cubic sodium molybdate, -0.5% uniaxial strain along [001] by LAK => atomic volume 13 A^3/atom [lab value: unstrained Na2MoO4 (Fd-3m): volume = 13.50 Å³/atom (298 K, diffraction)]
Zr2WMoS8 (P3m1), at 1 GPa by GFN1-xTB (tight binding) (remark: doubtful: it relaxed to a cell whose proportions differ from the given one's by over 8%) => atomic volume 19 A^3/atom
CrTi2TaC4 (Cmmm), +2% uniaxial strain along [001] by MACE-MPA-0 (machine-learned potential) => atomic volume 10 A^3/atom
W3TeO12 (Amm2) by PET-OMAD-S (machine-learned potential) => atomic volume 14 A^3/atom
AlB4P5 (R3m) by GGA-PBE => atomic volume 13 A^3/atom
palladium silicide (P6_3/mmc), at 6 GPa by optB86b-vdW => atomic volume 14 A^3/atom [lab value: Pd2Si (P-62m) at ambient pressure: volume = 13.94 Å³/atom (diffraction)]
Ba3SnTi2O9 (P4/mmm) by rigid-ion Morse (force field) => atomic volume 13 A^3/atom
HfTi2NbN4 (Pmm2), at 4.5 GPa by GGA-PBE => atomic volume 10 A^3/atom
CoCuAl2 (P4/mmm) by LDA => atomic volume 12 A^3/atom
Au4NCl (I-4m2) by LDA => atomic volume 18 A^3/atom
ScGa3O6 (Cm), +1% biaxial strain in the (001) plane by GFN1-xTB (tight binding) => atomic volume 10 A^3/atom
ordered Sn0.5Ge0.5S0.25Se0.75 (Pm), -1.5% biaxial strain in the (001) plane by rVV10 => atomic volume 26 A^3/atom
HgTe (P3221) by rVV10 => atomic volume 33 A^3/atom [lab value: HgTe (F-43m): volume = 33.85 Å³/atom (diffraction)]
Au3CuSn4 (P-3m1), +2.4% uniaxial strain along [1-100] by GGA-PBEsol => atomic volume 22 A^3/atom
In4O4SeS (P-6m2), -1% biaxial strain in the (0001) plane by SevenNet-0 (machine-learned potential) => atomic volume 16 A^3/atom
PbSnSTe (Pmm2), -3% biaxial strain in the (001) plane by r²SCAN => atomic volume 30 A^3/atom
AuGaO2 (R-3m) by MACE-MPA-0 (machine-learned potential) => atomic volume 13 A^3/atom
ordered ZnS0.5Se0.5 (P3m1), at 3 GPa by GGA-PBE => atomic volume 21 A^3/atom
NbMo3 (Cmmm), +2% uniaxial strain along [010] by GGA-PBEsol => atomic volume 16 A^3/atom
Ge2SiN4 (Pm) by GGA-PBEsol => atomic volume 12 A^3/atom
ordered Si0.5Sn0.5 (F-43m) by GFN1-xTB (tight binding) => atomic volume 27 A^3/atom
AgCu2Al (R-3m), at 8 GPa by EAM (force field) => atomic volume 14 A^3/atom
PdFeZn2 (P4/mmm) by SevenNet-0 (machine-learned potential) (remark: doubtful: it relaxed to a cell whose proportions differ from the given one's by over 8%) => atomic volume 14 A^3/atom
PtTi3GeSi3 (Pm) by GGA-PBE => atomic volume 16 A^3/atom
CdI2-type rhodium ditelluride by rev-vdW-DF2 => atomic volume 24 A^3/atom [lab value: RhTe2 (Pa-3): volume = 22.27 Å³/atom (diffraction)]
CaIrO3-type Ga2O3 (Cmcm) by r²SCAN+D4 => atomic volume 9 A^3/atom [lab value: Ga2O3 (C2/m): volume = 10.44 Å³/atom (273 K, diffraction)]
ordered Al0.5In0.5N (P3m1) by rev-vdW-DF2 => atomic volume 12 A^3/atom
NiC3P4 (I-42m), at 4 GPa by GGA-PBE => atomic volume 11 A^3/atom
ordered Si0.5Ge0.25Sn0.25 (R3m) by rSCAN => atomic volume 24 A^3/atom
bismuth disulfide (P6_3/mmc) by r²SCAN+D3(BJ) => atomic volume 24 A^3/atom
TiMoC (P3m1), -0.5% uniaxial strain along [0001] by MACE-MPA-0 (machine-learned potential) => atomic volume 12 A^3/atom
ordered In0.6Ga0.4P0.2Sb0.8 (R3m) by PET-OMAD-S (machine-learned potential) => atomic volume 30 A^3/atom